{"formula": "BiSb3Se4Te2", "sg": "Cm", "case": "sheet, 3 layers", "xc": "HLE17", "remark": "doubtful", "E_vac − E_VBM [eV]": 6.76}
{"formula": "Li5NBr2", "sg": "Immm", "case": "(010) surface, 12.0 Å film", "xc": "DFT (PBEsol)", "E_vac − E_VBM [eV]": 3.21}
{"formula": "InS", "case": "Ga substituting for In in a sheet, 1 in 18", "xc": "HSE12s", "E_vac − E_VBM [eV]": 6.80}
{"formula": "Sr2CaBN3", "sg": "P4/mmm", "case": "(110) surface, d_slab = 13.0 Å", "xc": "r2SCAN meta-GGA", "E_vac − E_VBM [eV]": 2.54}
{"formula": "ordered In0.5Al0.5As0.5Sb0.5", "sg": "Pmn21", "case": "(110) surface, d_slab = 15.0 Å", "xc": "SCAN+rVV10", "E_vac − E_VBM [eV]": 5.10}
{"formula": "Cs2Cd2SPo2", "sg": "C2/m", "case": "(010) surface, d_slab = 4.7 Å", "xc": "HSE06 hybrid DFT", "E_vac − E_VBM [eV]": 4.99}
{"formula": "LuBiO4", "sg": "C2/c", "case": "(010) surface, 16.4 Å film", "xc": "HSEsol+SOC", "E_vac − E_VBM [eV]": 8.35}
{"formula": "3R-ScAgO2", "case": "(11-20) surface, d_slab = 6.4 Å", "xc": "r2SCAN+D3(BJ)", "E_vac − E_VBM [eV]": 4.95}
{"formula": "CaAuSb (calcium gold antimonide)", "sg": "P63mc", "case": "(11-20) surface, d_slab = 4.6 Å", "xc": "DFT (PBEsol)", "E_vac − E_VBM [eV]": 3.78}
{"formula": "YWN3 (yttrium tungsten nitride)", "sg": "Ama2", "case": "(100) surface, d_slab = 3.7 Å", "xc": "DFT (PBEsol)", "E_vac − E_VBM [eV]": 4.29}
{"formula": "MgCN2", "sg": "R-3m", "case": "(11-20) surface, d_slab = 8.2 Å", "xc": "r2SCAN meta-GGA", "E_vac − E_VBM [eV]": 5.48}
{"formula": "Mg2ZnO3 (magnesium zinc oxide)", "sg": "Cmc21", "case": "(110) surface, d_slab = 9.8 Å", "xc": "revTPSS", "E_vac − E_VBM [eV]": 5.85}
{"formula": "In2GaPSb2", "sg": "I-4m2", "case": "(100) surface, d_slab = 10.9 Å", "xc": "r2SCAN+SOC", "E_vac − E_VBM [eV]": 4.68}
{"formula": "black orthorhombic CsPbI3", "case": "(001) surface, d_slab = 8.8 Å", "xc": "DFT-LDA", "E_vac − E_VBM [eV]": 5.90, "experiment": "CsPbI3 (orthorhombic perovskite, Pnma): ionisation energy = 6.25 eV (film, UPS with fitted band onset)"}
{"formula": "YScCSe", "sg": "R3m", "case": "(11-20) surface, d_slab = 3.6 Å", "xc": "DFT-LDA", "E_vac − E_VBM [eV]": 3.90}
{"formula": "Cs2SrZn2Se4 (cesium strontium zinc selenide)", "sg": "C2/m", "case": "(010) surface, d_slab = 8.5 Å", "xc": "DFT (PBEsol)", "E_vac − E_VBM [eV]": 4.03}
{"formula": "SrCaGe (strontium calcium germanide)", "sg": "P4/nmm", "case": "(100) surface, d_slab = 17.1 Å", "xc": "HISS", "E_vac − E_VBM [eV]": 3.01}
{"formula": "Ca2AuN (calcium gold nitride)", "sg": "Cmcm", "case": "(110) surface, d_slab = 10.3 Å", "xc": "r2SCAN meta-GGA", "E_vac − E_VBM [eV]": 2.51}
{"formula": "In3P2As", "sg": "Pmn21", "case": "(100) surface, 8.4 Å film", "xc": "TASK", "E_vac − E_VBM [eV]": 5.38}
{"formula": "Ge2O3", "case": "sulfur substitutional on oxygen (S_O) in a sheet, substituted fraction x = 1/18", "xc": "HSE06 hybrid DFT", "remark": "doubtful", "E_vac − E_VBM [eV]": 6.51}
{"formula": "CsAuH3 (cesium gold hydride)", "sg": "I4/mmm", "case": "(100) surface, d_slab = 9.3 Å", "xc": "HSEsol", "E_vac − E_VBM [eV]": 5.96}
{"formula": "Ca2MnI6 (calcium manganese iodide)", "sg": "R-3", "case": "2D sheet, N = 2 layers", "xc": "HISS", "E_vac − E_VBM [eV]": 7.39}
{"formula": "ordered Cd0.8Hg0.2S0.2Se0.8", "sg": "Imm2", "case": "(100) surface, d_slab = 8.6 Å", "xc": "HISS", "E_vac − E_VBM [eV]": 6.55}
{"formula": "Cs2Tl3Cl5 (cesium thallium chloride)", "sg": "C2/m", "case": "(100) surface, d_slab = 6.7 Å", "xc": "HISS", "E_vac − E_VBM [eV]": 6.26}